Computed values

PBEsol run on rhombohedral Ge1 O6 Sn1 Zn2 (R3) finished: formation energy from the elements = -1.60 eV/atom
r2SCAN run on trigonal Mo3 S2 Te6 Ti1 (P3m1) (remark: doubtful: it includes the strain energy of another functional's geometry) finished: formation energy from the elements = -0.50 eV/atom
r2SCAN run on tetragonal Al1 Fe2 S2 (I4/mmm) finished: density of states within about 0.2 eV of the Fermi energy = 0.298 states/eV per atom
r2SCAN run on tetragonal I1 Lu3 O4 (P4/mmm), on the lattice of Lu3O4At finished: theoretical VBM–CBM gap = 1.86 eV
r2SCAN run on orthorhombic In2 Sc1 Se4 (Imma), on the lattice of ScIn2S4 finished: theoretical VBM–CBM gap = 0.00 eV
PBEsol run on AgAlO2 (P63/mmc), +2.4% biaxial strain in the (11-20) plane finished: atomic volume = 11.4 Å^3/atom; vs lab value: unstrained AgAlO2 (P63/mmc): volume 11.09 Å³/atom (diffraction)
PET-OMAD-S (machine-learned potential) run on orthorhombic Hg1 Li2 Se4 Si1 (Pmn2_1) (remark: without LO-TO splitting) finished: highest-frequency Γ mode without LO–TO splitting = 436 cm⁻¹
PBEsol run on tetragonal P1 Sb2 Sc4 Se1 (P4/mmm) finished: lowest zone-centre optic mode frequency (negative when imaginary) = 68.78 cm⁻¹